Calculations on Sc2InGaO6 (R3) with SevenNet-l3i5 (machine-learned potential) yield an enthalpy of formation of -2.57 eV atom⁻¹.

Calculations on ZrOSe (I-4m2) with PBE (remark: doubtful: it includes the strain energy of another functional's geometry) yield an enthalpy of formation of -1.62 eV atom⁻¹.

Calculations on FeB-type titanium monosilicide (Pnma, No. 62) (+1.5% uniaxial strain along [001]) with WC yield a DOS near E_F (about ±0.2 eV) of 0.330 states/eV per atom.

Calculations on AlB3P4 (Imm2) with MACE-MPA-0 (machine-learned potential) (remark: doubtful: it includes the strain energy of another functional's geometry) yield an enthalpy of formation of 0.19 eV atom⁻¹.

With PBEsol, we obtain for an isolated sheet of copper(II) chromate (CuCrO4) a WF of 6.98 eV.

Calculations on RuCoIrSi6 (I4mm, No. 107) with PBE (remark: doubtful: it includes the strain energy of another functional's geometry) yield an enthalpy of formation of -0.39 eV atom⁻¹.

With PET-OMAD-S (machine-learned potential), we obtain for osbornite (titanium nitride) (+1.5% uniaxial strain along [110], other dimensions held) a lowest zone-center optical phonon frequency (negative if imaginary) of 514.3 cm⁻¹.

With PBE+U, we obtain for LiFeGe2O6 (C2/c, No. 15) a maximum local spin moment of 4.320 Bohr magnetons. In experiments on LiFeGe2O6 (P21/c), the ordered moment is 4.48 μB (for Fe, at 1.5 K, by neutron diffraction).

Calculations on ordered In0.25Ga0.75Se0.5S0.5 (P3m1, No. 156) (-0.75% biaxial strain in the (0001) plane) with PBE+D4 yield an average volume per atom of 23.7 Å3/atom.

With PBE, we obtain for TaSiC2 (P3m1, No. 156) (+1.5% biaxial strain in the (0001) plane) a strain perpendicular to the (0001) plane of -0.888 %.

With PBEsol, we obtain for Ca2TiSnO6 (Pmm2, No. 25) an enthalpy of formation of -2.72 eV atom⁻¹.

Calculations on ZrPtSi (F-43m) (-0.5% biaxial strain in the (001) plane) with PET-MAD-S 1.6+D3(BJ) (machine-learned potential) yield a strain energy of 0.631 meV atom⁻¹ and a direction-averaged in-plane stress σ_ip (positive for tension) of -1.143 GPa.

Calculations on Ru4Pb3Si (R3, No. 146) with RPBE yield a calculated electronic band gap of 0.00 eV.

With r²SCAN, we obtain for ordered CdS0.2Te0.8 (R3m, No. 160) an enthalpy of formation of -0.58 eV atom⁻¹.

Calculations on InCu2 (P6/mmm, No. 191) (on the lattice of LaCu2) with r²SCAN yield a DOS near E_F (about ±0.2 eV) of 0.392 states/eV per atom and a Fermi velocity averaged over the Fermi surface of 9.960 10⁵ m/s.

With PBE, we obtain for PtNiCu2Al4 (Pmmm, No. 47) an average volume per atom of 13.4 Å3/atom.